Crystal	Space group	Theory	Result	lab value
NaMnCrS4	Imma	DFT (PBE)	maximum atomic magnetic moment μ_max 3.02 μ_B; magnetisation μ_0M 0.50 T; energetic preference for ferromagnetism over the lowest-lying alternative ordering 26 meV per magnetic atom	-
β-gallium selenide	P6_3/mmc	HSE06+D3	computed bandgap energy 1.76 eV	band gap = 2.0 eV
CuY2Te3I	P3m1	DFT (r2SCAN)	ε_elec from r2SCAN 8.31	-
Na3AlH6	P21/c	DFT (r2SCAN)	computed bandgap energy 3.54 eV	-